First-principles data

BaSrZr2O6 (space group Cmmm)
functional: DFT-PBEsol
theoretical minimum direct energy gap: 3.324 eV

monoclinic ordered Sn0.25Ge0.75O2 (space group C2/m), +1% biaxial (001) strain at constant perpendicular cell length
functional: PBE0@PBE
theoretical minimum direct energy gap: 3.057 eV

TlI (space group Fm-3m)
functional: DFT-HSE06
theoretical minimum direct energy gap: 2.435 eV
measured: TlI (Cmcm): band gap = 2.87 eV (single crystal, 2 K, polarised reflectance)

10H-ZnS (space group P63mc), uniaxial strain ∥ [1-100]: -3%
functional: HSE06@PBE
theoretical minimum direct energy gap: 3.343 eV
measured: unstrained ZnS (sphalerite, F-43m): band gap = 3.6 eV

zinc-blende AlP (space group F-43m)
functional: GW (G0W0 from PBE)
theoretical minimum direct energy gap: 3.946 eV
measured: smallest direct gap = 3.58 eV (zincblende, 300 K)

monoclinic Ag2TeO3 (space group C2/m)
functional: HSE06@PBE
theoretical minimum direct energy gap: 2.451 eV

tetragonal ScNa3F2Cl4 (space group I4/mmm)
functional: DFT-PBE
theoretical minimum direct energy gap: 4.381 eV

monoclinic AgBiCl4 (silver bismuth chloride) (space group C2/m)
functional: PBE+D3
theoretical minimum direct energy gap: 1.644 eV

ScBCO, 2D sheet, lattice parameters set to InBCO values
functional: HSE03
theoretical minimum direct energy gap: 0.995 eV

monoclinic ordered Al0.25Ga0.75N (space group Pc)
functional: DFT-PBE
theoretical minimum direct energy gap: 2.254 eV
measured: Al0.25Ga0.75N (alloy, P63mc): band gap = 3.95 eV (film, 106 nm, 300 K, spectroscopic ellipsometry)

orthorhombic YScGaN3 (yttrium scandium gallium nitride) (space group Imm2)
functional: AM05
theoretical minimum direct energy gap: 1.511 eV

monoclinic ordered Si0.5Ge0.5 (space group Cm), +2.25% [001]/[010] shear strain
functional: HSE06@PBE
theoretical minimum direct energy gap: 1.021 eV